Computed values

Calculations on NbMoN$_{2}$ (space group P$\bar{6}$m2, No. 187) (pressurized to 7.5 GPa) with MACE-MPA-0 (machine-learned potential) yield a lowest optical phonon frequency at Γ (imaginary shown as negative) of 182.1 cm⁻¹. With DFT (PBEsol), we obtain for YAl$_{4}$N$_{5}$ (space group C2/m, No. 12) a lowest optical phonon frequency at Γ (imaginary shown as negative) of 180.1 cm⁻¹, a mean high-frequency relative permittivity of 6.497 and a zero-frequency electronic refractive index (directional average) of 2.549. Calculations on θ-tantalum mononitride ((0001) plane strained biaxially by -2.4%) with DFT (PBE) yield a lowest optical phonon frequency at Γ (imaginary shown as negative) of 541.4 cm⁻¹. Calculations on InAl2Bi3 (space group P3m1) with DFT (PBEsol) yield a lowest optical phonon frequency at Γ (imaginary shown as negative) of 24.40 cm⁻¹. With GFN1-xTB (tight binding), we obtain for W$_{3}$HfS$_{8}$ (space group P$\bar{6}$m2, No. 187) a lowest optical phonon frequency at Γ (imaginary shown as negative) of 15.24 cm⁻¹. With DFT (PBEsol), we obtain for CdHgZn2S4 (space group P3m1) a lowest optical phonon frequency at Γ (imaginary shown as negative) of 29.34 cm⁻¹. With DFT (r2SCAN), we obtain for Si$_{3}$Sn (space group P$\bar{4}$m2, No. 115) ((001) plane strained biaxially by -0.8%) a lowest optical phonon frequency at Γ (imaginary shown as negative) of 105.1 cm⁻¹. In the lab, AlCl3 (C2/m) shows a refractive index of 1.56 (at 589 nm). With r2SCAN+D3(BJ)-ATM, we obtain for AlCl3 (space group No. 12) a lowest optical phonon frequency at Γ (imaginary shown as negative) of 119.0 cm⁻¹, a mean high-frequency relative permittivity of 2.950 and a zero-frequency electronic refractive index (directional average) of 1.718. Calculations on titania-II (space group Pbcn, No. 60) (uniaxial [001] strain of -1.5%) with SevenNet-l3i5+D3(BJ) (machine-learned potential) yield a lowest optical phonon frequency at Γ (imaginary shown as negative) of 132.3 cm⁻¹. Calculations on Ga$_{4}$TeSe$_{2}$S (space group Cm, No. 8) with PET-OMat-S (machine-learned potential) yield a lowest optical phonon frequency at Γ (imaginary shown as negative) of -50.77 cm⁻¹. With DFT (r2SCAN), we obtain for CrTa (space group Cmmm) a lowest optical phonon frequency at Γ (imaginary shown as negative) of 212.0 cm⁻¹. Measurements on MgTa2O6 (P42/mnm) at ambient pressure find a refractive index of 2.07 (in the basal plane, direct focusing in a polarizing microscope). Calculations on trirutile-type magnesium tantalate (pressurized to 16 GPa) with DFT (PBEsol) yield a lowest optical phonon frequency at Γ (imaginary shown as negative) of 30.07 cm⁻¹, a mean high-frequency relative permittivity of 5.175, a zero-frequency electronic refractive index (directional average) of 2.275 and an extraordinary minus ordinary refractive index of 0.113. Calculations on PbGe4Si7 (space group Cm) with SevenNet-0 (machine-learned potential) yield a lowest optical phonon frequency at Γ (imaginary shown as negative) of 38.77 cm⁻¹. With CHGNet 0.3.0 (machine-learned potential), we obtain for HfTi$_{2}$VO$_{8}$ (space group Cmmm, No. 65) a lowest optical phonon frequency at Γ (imaginary shown as negative) of -262.8 cm⁻¹. With DFT (PBEsol), we obtain for SrSc$_{2}$ZrO$_{6}$ (space group P4/mmm, No. 123) a lowest optical phonon frequency at Γ (imaginary shown as negative) of -294.2 cm⁻¹. Calculations on Ta5Co11 (space group P4mm) with MACE-MPA-0 (machine-learned potential) yield a lowest optical phonon frequency at Γ (imaginary shown as negative) of 59.58 cm⁻¹. With PET-OMat-S (machine-learned potential), we obtain for Ta$_{3}$Ir$_{2}$Co$_{6}$Al (space group Cm, No. 8) a lowest optical phonon frequency at Γ (imaginary shown as negative) of -69.40 cm⁻¹. With DFT (PBE), we obtain for zinc tin arsenide (ZnSnAs$_{2}$) (space group P$\bar{4}$m2, No. 115) a lowest optical phonon frequency at Γ (imaginary shown as negative) of 58.81 cm⁻¹. With DFT (PBEsol), we obtain for CaH$_{12}$O$_{6}$Br$_{2}$ (space group P321, No. 150) (uniaxial [0001] strain of +1%) a lowest optical phonon frequency at Γ (imaginary shown as negative) of 63.23 cm⁻¹, a mean high-frequency relative permittivity of 2.734, a zero-frequency electronic refractive index (directional average) of 1.653 and an extraordinary minus ordinary refractive index of -0.053. Calculations on a two-dimensional crystal of tantalum ditelluride (TaTe$_{2}$) with BLYP yield a lowest optical phonon frequency at Γ (imaginary shown as negative) of 100.4 cm⁻¹. Calculations on Mo$_{2}$Ni (space group Fm$\bar{3}$m, No. 225) with PET-OMat-S (machine-learned potential) yield a lowest optical phonon frequency at Γ (imaginary shown as negative) of 162.9 cm⁻¹. Calculations on SiC$_{7}$ (space group P$\bar{4}$3m, No. 215) ((001) plane strained biaxially by -1%) with DFT (PBE) yield a lowest optical phonon frequency at Γ (imaginary shown as negative) of 526.4 cm⁻¹ and a mean high-frequency relative permittivity of 6.483. When unstrained La2O3 (P-3m1) is measured, the electronic permittivity is 4 (refractive index squared) and the refractive index is 2.03 (at 589 nm, only one index listed). With DFT (PBEsol), we obtain for A-lanthana ((0001) plane strained biaxially by +0.75%) a lowest optical phonon frequency at Γ (imaginary shown as negative) of 104.0 cm⁻¹, a mean high-frequency relative permittivity of 4.880, a zero-frequency electronic refractive index (directional average) of 2.209 and an extraordinary minus ordinary refractive index of -0.011. With bond-order (force field), we obtain for zinc-blende CdTe (space group F-43m) (+2.4% biaxial strain in the (001) plane) a lowest optical phonon frequency at Γ (imaginary shown as negative) of 178.4 cm⁻¹. Calculations on B$_{2}$PN (space group P$\bar{4}$m2, No. 115) ((001) plane strained biaxially by -2.4%) with DFT (PBE) yield a lowest optical phonon frequency at Γ (imaginary shown as negative) of 414.2 cm⁻¹. Calculations on Zn2PBr (space group P3m1) with PBE+D3(BJ) yield a lowest optical phonon frequency at Γ (imaginary shown as negative) of 50.43 cm⁻¹. With DFT (PBEsol), we obtain for Ga$_{2}$Al$_{2}$AsSb$_{3}$ (space group R3m, No. 160) (uniaxial [0001] strain of -1.5%) a lowest optical phonon frequency at Γ (imaginary shown as negative) of 35.85 cm⁻¹. Calculations on a two-dimensional crystal of stannous oxide (SnO) (ε$_{biax}$ = +4% in plane) with SevenNet-0 (machine-learned potential) yield a lowest optical phonon frequency at Γ (imaginary shown as negative) of 93.98 cm⁻¹. With DFT (PBEsol), we obtain for Pb3Sn (space group C2/m) a lowest optical phonon frequency at Γ (imaginary shown as negative) of 22.58 cm⁻¹. Calculations on ScBi$_{2}$FeO$_{6}$ (space group R3, No. 146) ((0001) plane strained biaxially by +2.25%) with DFT (PBEsol) (remark: not the ground state) yield a lowest optical phonon frequency at Γ (imaginary shown as negative) of 73.38 cm⁻¹. Calculations on zinc blende indium(III) nitride (uniaxial [111] strain of -1%) with PET-OMat-S (machine-learned potential) yield a lowest optical phonon frequency at Γ (imaginary shown as negative) of 437.1 cm⁻¹. With WC, we obtain for Tl2ClBr (space group R-3m) a lowest optical phonon frequency at Γ (imaginary shown as negative) of 39.77 cm⁻¹.